{"formula": "PdAuBi3", "sg": "No. 6", "xc": "r²SCAN+rVV10", "density [g/cm³]": 12.15, "energy above competing phases [meV/atom]": 44, "cohesive energy [eV/atom]": 3.28, "states at Fermi level [per eV per atom]": 0.42}
{"formula": "Sb4Se3S3", "sg": "No. 11", "case": "(103) facet", "xc": "r²SCAN+rVV10", "surface energy [J/m²]": 0.26}
{"formula": "CsIr2B2", "sg": "No. 139", "case": "(101) facet", "xc": "r²SCAN+rVV10", "surface energy [J/m²]": 0.32}
{"formula": "TiTaFe4Al2H", "sg": "No. 47", "xc": "r2SCAN", "energy of formation [eV per atom]": -0.24}
{"formula": "CoNi3GaGe3", "sg": "Pmn21", "xc": "r2SCAN", "density [g/cm³]": 8.25, "energy above competing phases [meV/atom]": 40, "cohesive energy [eV/atom]": 4.36, "states at Fermi level [per eV per atom]": 0.26}
{"formula": "Al15Sn8O28(PO4)", "sg": "No. 1", "xc": "r²SCANh", "energy of formation [eV per atom]": -2.59}
{"formula": "La3Sc2Ga3O12", "sg": "Ia-3d", "xc": "r2SCAN", "bulk modulus [GPa]": 152}
{"formula": "MgO (magnesium oxide)", "case": "(100) facet, against: Si", "xc": "HSE06, as a correction to r²SCAN+rVV10", "ionisation energy by HSE06 [eV]": 6.09, "electron affinity by HSE06 [eV]": -0.59, "measured": "ionisation energy = 6.7 eV (rock-salt, (100) face); MgO (Fm-3m): electron affinity = 1 eV"}
{"formula": "Ti9O2N8", "sg": "No. 12", "xc": "r2SCAN", "energy of formation [eV per atom]": -2.13}
{"formula": "ScRhZrRuTe2", "sg": "R3m", "xc": "r2SCAN", "net moment [μB per atom]": 0.00}
{"formula": "LiMg14Ni4TcO20", "sg": "No. 10", "xc": "r²SCAN+U", "density [g/cm³]": 4.48, "energy above competing phases [meV/atom]": 30}
{"formula": "ScTi2N2", "sg": "No. 71", "case": "(103) facet", "xc": "r2SCAN", "surface energy [J/m²]": 1.60}
{"formula": "Cs2Pb2O3", "sg": "Pnma", "xc": "DD-RSH-CAM", "theoretical band gap by DD-RSH-CAM [eV]": 4.61}
{"formula": "Ni8CrNb15O48", "sg": "No. 1", "xc": "r²SCANh", "theoretical band gap with spin-orbit coupling [eV]": 1.99, "density [g/cm³]": 5.64, "energy above competing phases [meV/atom]": 13}
{"formula": "CaMg9Si10As20", "sg": "No. 82", "xc": "HSE06", "theoretical band gap [eV]": 1.80}
{"formula": "KCu2TaS4", "sg": "No. 40", "xc": "r2SCAN", "shear modulus [GPa]": 11, "Young's modulus [GPa]": 28}
{"formula": "K2InNbO5", "sg": "No. 46", "xc": "r2SCAN", "energy of formation [eV per atom]": -2.23}
{"formula": "Al2SnO4", "sg": "No. 8", "xc": "r2SCAN", "net moment [μB per atom]": 0.00}
{"formula": "CaGeN2", "sg": "No. 122", "xc": "HSE06", "theoretical band gap [eV]": 4.03}
{"formula": "Cs5Ba4Nb4O16", "sg": "No. 65", "xc": "r²SCAN+rVV10", "net moment [μB per atom]": 0.00}
{"formula": "Zr6ON2", "sg": "No. 58", "xc": "r2SCAN", "density [g/cm³]": 6.77, "energy above competing phases [meV/atom]": 35, "cohesive energy [eV/atom]": 6.72, "states at Fermi level [per eV per atom]": 0.70}
{"formula": "Ti4Au2C3", "sg": "P-3m1", "xc": "r2SCAN", "theoretical band gap [eV]": 0.00}
{"formula": "AgNiVO4", "sg": "P4122", "xc": "HSE06", "theoretical least direct gap [eV]": 2.87, "theoretical band gap with spin-orbit coupling [eV]": 2.72}
{"formula": "Sr3Ga2O5Cl2", "sg": "No. 139", "xc": "HSE06", "volume [Å³ per atom]": 15.6, "measured": "Sr3Ga2O5Cl2 (P21): volume = 18.25 Å³/atom (diffraction)"}